DFT results

MACE-MPA-0 (machine-learned potential) gives ordered Zn₂Sn₀.₅Si₀.₅O₄ (I4̄) an arithmetic mean of the Voigt and Reuss shear moduli of 33.65 GPa, a VRH Young's modulus of 91.60 GPa, a c11 of 133.5 GPa, a c12 of 98.73 GPa, a c13 of 95.58 GPa and a c33 of 142.9 GPa.

MACE-MPA-0 (machine-learned potential) gives TiNiSi₂ (P4/mmm) an arithmetic mean of the Voigt and Reuss shear moduli of 65.39 GPa, a VRH Young's modulus of 175.7 GPa, a c11 of 247.1 GPa, a c12 of 164.3 GPa, a c13 of 148.4 GPa and a c33 of 268.9 GPa.

GFN1-xTB (tight binding) predicts that TiSi₃Ge₄ (P4̄3m) has an arithmetic mean of the Voigt and Reuss shear moduli of 21.17 GPa, a VRH Young's modulus of 57.45 GPa, a c11 of 89.06 GPa, a c12 of 55.72 GPa and a c44 of 24.84 GPa.

SevenNet-0 (machine-learned potential) predicts that Mg3Bi2 (Pn-3m) has an arithmetic mean of the Voigt and Reuss shear moduli of 5.51 GPa, a VRH Young's modulus of 15.33 GPa, a c11 of 31.34 GPa, a c12 of 19.82 GPa and a c44 of 5.34 GPa. In the lab, Mg3Bi2 (P-3m1) shows a shear modulus of 13.4 GPa (resonant ultrasound spectroscopy) and a Young's modulus of 36 GPa (by resonant ultrasound spectroscopy).

MEAM (force field) predicts that Fe₄Co₃Ni (P4/mmm) has an arithmetic mean of the Voigt and Reuss shear moduli of 69.93 GPa, a VRH Young's modulus of 188.3 GPa, a c11 of 235.0 GPa, a c12 of 189.6 GPa, a c13 of 191.2 GPa and a c33 of 229.1 GPa.

PET-OMat-S (machine-learned potential) gives GaIn₂AsSb₂ (Imm2) an arithmetic mean of the Voigt and Reuss shear moduli of 22.64 GPa and a VRH Young's modulus of 57.62 GPa.

GGA-PBE gives 2H-aluminum phosphide an arithmetic mean of the Voigt and Reuss shear moduli of 45.66 GPa, a VRH Young's modulus of 115.7 GPa, a c11 of 150.0 GPa, a c12 of 56.20 GPa and a c13 of 40.85 GPa.

PET-OMat-S (machine-learned potential) predicts that Ti₇CN₆ (R3̄m) has an arithmetic mean of the Voigt and Reuss shear moduli of 161.1 GPa, a VRH Young's modulus of 403.1 GPa, a c11 of 480.2 GPa, a c12 of 158.9 GPa, a c13 of 172.0 GPa and a c33 of 461.7 GPa.

GFN1-xTB (tight binding) predicts that indium phosphide has an arithmetic mean of the Voigt and Reuss shear moduli of 26.09 GPa, a VRH Young's modulus of 69.38 GPa, a c11 of 91.37 GPa, a c12 of 56.15 GPa and a c44 of 33.96 GPa. In experiments on it, the shear modulus is 34 GPa, the Young's modulus is 92 GPa (zincblende, single crystal, 300 K, any direction within (111) plane, derived from measured elastic constants, ultrasound velocity), the C11 is 102.2 GPa (zinc blende, 300 K), the C12 is 57.6 GPa (single crystal, 298 K) and the C44 is 46 GPa.

PET-MAD-S 1.6 (machine-learned potential) gives Hf2TaNbN4 (P3m1) (P3m1 order with 10% unlike pairs) an arithmetic mean of the Voigt and Reuss shear moduli of 181.3 GPa, a VRH Young's modulus of 436.3 GPa, a c11 of 493.5 GPa, a c12 of 146.3 GPa, a c13 of 94.19 GPa and a c33 of 548.1 GPa.

PET-MAD-S 1.6 (machine-learned potential) gives ordered GaAs₀.₂Sb₀.₈ (R3m) an arithmetic mean of the Voigt and Reuss shear moduli of 31.84 GPa, a VRH Young's modulus of 79.30 GPa, a c11 of 98.89 GPa, a c12 of 31.00 GPa, a c13 of 24.58 GPa and a c33 of 109.2 GPa.

SevenNet-0 (machine-learned potential) predicts that ordered Zr₀.₂₅Hf₀.₇₅O₂ (P2/m) has an arithmetic mean of the Voigt and Reuss shear moduli of 89.92 GPa, a VRH Young's modulus of 233.3 GPa, a Poisson's ratio νH in the Hill approximation of 0.297, a longitudinal sound velocity vl (polycrystalline) of 6.198 km s⁻¹, a transverse sound velocity vt of the polycrystalline aggregate of 3.329 km s⁻¹ and a θD from elastic constants of 472.2 K.

GFN1-xTB (tight binding) predicts that germanium has an arithmetic mean of the Voigt and Reuss shear moduli of 32.73 GPa, a VRH Young's modulus of 84.84 GPa, a c11 of 103.8 GPa, a c12 of 52.21 GPa, a c44 of 38.37 GPa and a Poisson's ratio νH in the Hill approximation of 0.296. Experimentally, it has a shear modulus of 54.5 GPa (isotropic aggregate from single-crystal data), a Young's modulus of 136 GPa (diamond, isotropic polycrystal average), a C11 of 128.4 GPa (single crystal, 298 K, adiabatic), a C12 of 48.3 GPa (diamond, 300 K), a C44 of 67.7 GPa (diamond structure, 298 K) and a Poisson's ratio of 0.207 (isotropic average of measured elastic constants).

GGA-PBEsol gives fluorite-type tin dioxide an arithmetic mean of the Voigt and Reuss shear moduli of 63.06 GPa, a VRH Young's modulus of 171.9 GPa, a c11 of 507.5 GPa, a c12 of 59.17 GPa and a c44 of 16.67 GPa. Measurements on SnO2 (P42/mnm) find a Young's modulus of 263 GPa (298 K). Measurements on SnO2 (cassiterite (rutile structure), P42/mnm) find a shear modulus of 101.8 GPa (298 K, isotropic average).

SevenNet-0 (machine-learned potential) predicts that LuTaSe₄ (P4̄m2) has an arithmetic mean of the Voigt and Reuss shear moduli of 18.15 GPa, a VRH Young's modulus of 50.47 GPa, a c11 of 117.5 GPa, a c12 of 83.95 GPa, a c13 of 45.55 GPa and a c33 of 112.7 GPa.

PET-OMat-S (machine-learned potential) predicts that rock-salt SiC (Fm-3m) has an arithmetic mean of the Voigt and Reuss shear moduli of 243.7 GPa, a VRH Young's modulus of 559.5 GPa, a relative energy vs. the R3̄m polymorph of 454.9 meV atom⁻¹, a Poisson's ratio νH in the Hill approximation of 0.148, a longitudinal sound velocity vl (polycrystalline) of 12.18 km s⁻¹ and a transverse sound velocity vt of the polycrystalline aggregate of 7.825 km s⁻¹. Experimentally, SiC (alpha, P63mc) has a Poisson's ratio of 0.142 (ceramic, 298 K, sintered, >98 wt% SiC, bulk density 3.14-3.18 g/cm3). Experimentally, SiC (phase not stated) has a shear modulus of 168 GPa (298 K), a Young's modulus of 470 GPa (platelets), a longitudinal speed of sound of 12099 m/s (ceramic) and a transverse speed of sound of 7750 m/s (ceramic, ultrasonic pulse-echo).